Simulation summary

We ran TM on a neutral Sr interstitial in SrAg3Ga2 (space group P6/mmm) (36-atom cell, from the pure elements) (remark: doubtful: it includes the strain energy of another functional's geometry) and found that its energy of formation is 1.74 eV. We ran HSE12s on Au2Cu3InSn6 (space group R-3) and found that its computed electronic band gap is 0.00 eV. When Mg2TeSO8 (space group P-4m2) is calculated with MS1, the V/N is 22.9 Å3/atom. When a neutral Hf monovacancy in ScHfAl4 (space group F-43m) (pure-element reservoirs, 48-atom supercell) is calculated with AM05 (remark: doubtful: it includes the strain energy of another functional's geometry), the energy of formation is 2.86 eV. When a (101) slab of Sc5Pd4Al (space group P4/mmm) (d_slab = 9.7 Å) is calculated with r²SCAN+SOC (remark: doubtful: it includes the strain energy of another functional's geometry), the surface energy per unit area is 1.68 J m-2. We ran DFT-r2SCAN on Al on the Hg site (site 1 of 6) in ordered HgSe0.125Te0.875 (space group Pmm2) (doped with 6.25% aluminum) and found that its lattice parameter a is 4.625 Å, its cell length b is 9.272 Å, its lattice constant c is 12.98 Å, its average distance from the dopant site to its 4 nearest neighbors is 2.672 Å and its volumetric strain based on volume per atom is -0.074 %. When Hf2TaIr (space group P4/mmm) is calculated with DFT-HSE06, the computed electronic band gap is 0.00 eV. When ordered Sc2Te0.5Se2.5 (space group C2) is calculated with DFT-r2SCAN, the hole eff. mass (directional harmonic avg.) is 0.408 m_e and the mixing energy relative to Sc2Te3 and Sc2Se3 in the R-3c structure is 16.45 meV atom⁻¹. When a neutral Ca self-interstitial in Ca3Cu4 (space group R-3) (supercell size: 28 atoms) is calculated with DFT-HSE06 (remark: doubtful: the cell, or its vacuum, may be too small for this result), the electronic DOS in a window of about ±0.4 eV centered on the Fermi energy is 0.416 states/eV per atom. When Zn on the Ni site in Zr4NiGa (space group I422) (1/4 substitution) is calculated with DFT (LDA), the electronic DOS in a window of about ±0.4 eV centered on the Fermi energy is 1.123 states/eV per atom. When SnGe3Se3Te (space group R3m) is calculated with SCAN (remark: doubtful: it includes the strain energy of another functional's geometry), the formation energy per atom is -0.18 eV/atom. When ZrCoSi (space group Pnma) is calculated with DFT-r2SCAN, the lattice parameter a is 6.454 Å, the cell length b is 3.845 Å, the lattice constant c is 7.074 Å, the ρ is 6.744 g cm⁻³, the average nearest-neighbor distance is 2.454 Å and the shortest interatomic distance d_min is 2.324 Å. When a (100) slab of Th2Pd2In (space group P4/mbm) (d_slab = 7.8 Å) is calculated with BEEF-vdW (remark: doubtful: it includes the strain energy of another functional's geometry), the surface energy per unit area is 1.45 J m-2. When a (11-20) slab of La2RhSe (space group R-3m) (d_slab = 4.1 Å) is calculated with DFT-r2SCAN, the computed electronic band gap is 0.00 eV. When Sb on the Hg site (site 2 of 2) in ordered Cd0.25Hg0.75Se (space group Pmn2_1) (doped with 16.7% antimony) is calculated with DFT (LDA), the computed maximum gap around the Fermi energy is 0.360 eV and the computed E_LUMO − E_HOMO is 0.000 eV. We ran LDA (VWN) on the (0001) surface of Pd3Cu (space group P63/mmc) (8.9 Å film) and found that its computed electronic band gap is 0.00 eV. When Sc3Ir2In3 (space group P-62m) is calculated with DFT-PBEsol, the compression modulus is 110 GPa. We ran DFT-r2SCAN on Bi on the Si site in wurtz-stannite Cu2MnSiSe4 (1/4 substitution) and found that its lattice parameter a is 7.983 Å, its cell length b is 6.845 Å, its lattice constant c is 6.570 Å, its average distance from the dopant site to its 4 nearest neighbors is 2.740 Å and its volumetric strain based on volume per atom is 3.481 %. We ran optB88-vdW on Sr on the Ba site in BaCoSi2 (space group Pmmn) (1/8 substitution) and found that its electronic DOS in a window of about ±0.4 eV centered on the Fermi energy is 0.541 states/eV per atom. We ran MACE-MPA-0+D3(BJ) (machine-learned potential) on As on the S site (site 2 of 2) in ordered Cd0.5Hg0.5S (space group Pmc2_1) (1/16 substitution) and found that its substitution energy is 1.42 eV. We ran DFT-PBEsol on Zr3Au2In (space group P4/mmm) and found that its electronic DOS in a window of about ±0.4 eV centered on the Fermi energy is 0.882 states/eV per atom. We ran DFT-PBEsol on a (101) slab of Ti3IrCo2 (space group P4/mmm) (d_slab = 8.4 Å) and found that its work function is 4.08 eV. We ran DFT-PBEsol on CoAuSn4 (space group R-3m) and found that its lowest Γ-point phonon frequency excluding acoustic modes (imaginary reported as negative) is 58.34 1/cm. Experimentally, undoped ZnSnP2 (I-42d) has a band gap of 1.45 eV (298 K). When Cu on the Zn site in ordered chalcopyrite ZnSnP2 (1/8 substitution) is calculated with DFT-HSE06, the computed maximum gap around the Fermi energy is 1.491 eV and the computed E_LUMO − E_HOMO is 0.000 eV. When the (11-20) surface of InMnVF6 (space group P312) (11.0 Å film) is calculated with r²SCAN+rVV10, the ionisation energy is 5.28 eV. In the lab, TaO2 (P42/mnm) shows a band gap of 0.3 eV (film, spectroscopic ellipsometry). When TaO2 (space group I4_1/a) is calculated with DFT (LDA), the computed maximum gap around the Fermi energy is 1.765 eV and the computed E_LUMO − E_HOMO is 0.036 eV. When a (010) slab of Ba2GeNAs (space group P2_1/m) (d_slab = 6.3 Å) is calculated with DFT-r2SCAN, the computed minimum direct band gap is 0.414 eV. When VCrFeSi (space group F-43m) is calculated with DFT-r2SCAN (remark: doubtful), the lowest Γ-point phonon frequency excluding acoustic modes (imaginary reported as negative) is 251.6 1/cm. When a neutral Br monovacancy in RbLiAg2Br4 (space group I222) (pure-element reservoirs, 32-atom supercell) is calculated with DFT-PBEsol, the energy of formation is 3.08 eV. We ran DFT-HSE06 on Na substituting for Mo (site 1 of 2) in MoN (space group P63/mmc) (6.25% Na) and found that its electronic DOS in a window of about ±0.4 eV centered on the Fermi energy is 0.276 states/eV per atom. We ran DFT-r2SCAN on MgAlScCd (space group I4/mmm) (remark: doubtful: the cell and its end members may not have kept one structure) and found that its mixing energy relative to Mg2ScCd and Al2ScCd in the I4/mmm structure is 33.08 meV atom⁻¹. When Cs2Rb2K4Pd3PtTe8 (space group P1) is calculated with rev-vdW-DF2 (remark: doubtful), the electron effective mass is 0.45 m_e.